DFT results

1. Ni-Ir-Cu compound Ni4IrCu2 (No. 12): PBEsol (remark: without LO-TO splitting) ω_max(Γ) 283 1/cm
2. half-Heusler CoSbTi (No. 216): PBEsol (remark: without LO-TO splitting) ω_max(Γ) 264 1/cm; vs lab value: highest zone-centre phonon 264 cm⁻¹ (half-Heusler, 300 K, Raman spectroscopy)
3. C18H8N4O2 (P21/c): HSE06+D3(BJ) (remark: doubtful: the cell isn't fully relaxed; without LO-TO splitting) ω_max(Γ) 3238 1/cm
4. lanthanum phosphide (LaP2) (No. 225): MACE-MPA-0 (machine-learned potential) (remark: without LO-TO splitting) ω_max(Γ) 200 1/cm
5. Ba-Mg-Ag compound BaMg2Ag3 (No. 123): PBEsol (remark: without LO-TO splitting) ω_max(Γ) 225 1/cm
6. CeRuSbO (P4/nmm): MACE-MPA-0 (machine-learned potential) (remark: without LO-TO splitting) ω_max(Γ) 317 1/cm
7. cesium bismuth niobium selenide (CsBi2NbSe6) (No. 12): SevenNet-l3i5 (machine-learned potential) (remark: doubtful: it relaxed to a cell whose proportions differ from the given one's by over 8%; without LO-TO splitting) ω_max(Γ) 285 1/cm
8. Fe-Sn compound Fe5Sn (No. 164): PET-OMat-S (machine-learned potential) (remark: without LO-TO splitting) ω_max(Γ) 283 1/cm
9. Eu-Ni-Sn compound EuNiSn3 (No. 107): PET-OMat-S (machine-learned potential) (remark: without LO-TO splitting) ω_max(Γ) 226 1/cm
10. Sr3Bi2 (R-3c): PET-MAD-S 1.6 (machine-learned potential) (remark: without LO-TO splitting) ω_max(Γ) 142 1/cm
11. magnesium mercury zinc selenide (MgHg2Zn3Se6) (No. 8): PET-OMAD-S (machine-learned potential) (remark: without LO-TO splitting) ω_max(Γ) 296 1/cm
12. Mn2Fe5Ni (P4mm): MEAM (force field) (remark: without LO-TO splitting) ω_max(Γ) 276 1/cm
13. Br4CN2S3 (No. 33), at 3 GPa: rVV10 (remark: without LO-TO splitting) ω_max(Γ) 1299 1/cm
14. Ba3GeO (No. 221): SevenNet-0 (machine-learned potential) (remark: without LO-TO splitting) ω_max(Γ) 203 1/cm
15. Ga8Te5Se3 (Pm), Pm order with 36% unlike pairs: PET-OMat-S+D3(BJ) (machine-learned potential) (remark: without LO-TO splitting) ω_max(Γ) 285 1/cm
16. Pb4SSe3 (Cmmm): PBEsol (remark: without LO-TO splitting) ω_max(Γ) 177 1/cm